{"formula": "RuCo₂NiSi₈", "sg": "Cmmm, orthorhombic", "case": "at 7.5 GPa", "xc": "CHGNet 0.3.0 (machine-learned potential)", "remark": "doubtful: it relaxed to a cell whose proportions differ from the given one's by over 8%", "volume [Å³/atom]": 13.0}
{"formula": "zinc-blende aluminum monophosphide", "sg": "F-43m, cubic", "case": "-1.6% biaxial strain in the (111) plane", "xc": "HSE", "theoretical band gap [eV]": 2.25, "experiment": "unstrained AlP (F-43m): band gap = 2.45 eV (300 K, indirect absorption edge)"}
{"formula": "cobalt disulphide", "sg": "Pa-3, cubic", "xc": "GGA-PBEsol", "density of states within about 0.4 eV of the Fermi level [states/eV per atom]": 0.576, "spin polarisation near the Fermi level [%]": 23.28, "largest spin moment on one atom [μB]": 0.706, "experiment": "ordered moment = 0.882 μB (pyrite type, single crystal, for Co, 20 K, unpolarised neutron diffraction)"}
{"formula": "GeSiO4", "sg": "P-421m", "xc": "GGA-PBEsol", "lattice constant a [Å]": 4.305, "lattice constant c [Å]": 5.581, "density [g/cm³]": 5.289, "mean distance to the nearest neighbour [Å]": 1.795}